{"formula": "Ca₂Co₁₄B", "sg": "P4₂/mnm", "xc": "r²SCAN", "shear elastic modulus [GPa]": 68, "Young's modulus E [GPa]": 175}
{"formula": "(100)-oriented Hf₂TiAl surface", "sg": "I4/mmm", "xc": "r²SCAN", "vacuum work function [eV]": 3.87}
{"formula": "LaRhGe₂", "sg": "Cmcm", "xc": "r²SCAN", "bulk modulus K [GPa]": 107}
{"formula": "NbGaSi", "sg": "Cmcm", "case": "(101) surface", "xc": "r²SCAN", "specific surface energy [J m-2]": 1.81}
{"formula": "K₂MoO₃(SO₄)", "sg": "Cc", "xc": "r²SCAN", "mass density [g/cc]": 2.93, "energy above the lowest-energy combination of other phases [meV/atom]": 32, "atomisation energy per atom [eV per atom]": 4.77}
{"formula": "Ru₅ZnAl₇", "sg": "P1̄", "xc": "r²SCAN", "root-mean-square Fermi speed ⟨v_F²⟩^(1/2) [10⁵ m/s]": 4.18, "plasma frequency along the a axis [eV]": 3.04, "plasma frequency along the b axis [eV]": 3.19, "plasma energy along the c direction [eV]": 3.21}
{"formula": "(211)-oriented Ni₁₃Si₃ surface", "sg": "Im3̄m", "xc": "r²SCAN", "specific surface energy [J m-2]": 2.35}
{"formula": "CuAu", "sg": "I4₁/amd", "xc": "r²SCAN", "mean atomic volume [Å³ per atom]": 14.6, "experimental value": "CuAu (P4/mmm): volume = 14.39 Å³/atom (diffraction)"}
{"formula": "Be₂SiS₄", "sg": "I4̄", "xc": "G0W0@r2SCAN", "minimum direct G0W0 band gap (r2SCAN starting point) [eV]": 4.23, "ΔE_g (direct minus fundamental, G0W0 from r²SCAN) [eV]": 0.00}
{"formula": "Ag₅V₂O₈", "sg": "P4̄", "xc": "r²SCAN", "shear elastic modulus [GPa]": 12, "Young's modulus E [GPa]": 33}
{"formula": "Cs2Sn2W3O12", "sg": "P213", "xc": "HSE06", "theoretical direct band gap [eV]": 4.72, "theoretical band gap including spin-orbit coupling [eV]": 4.56}
{"formula": "Ba₁₆Ag₁₅Sb₁₅NH", "sg": "Amm2", "xc": "HSEsol", "mass density [g/cc]": 6.46, "energy above the lowest-energy combination of other phases [meV/atom]": 35}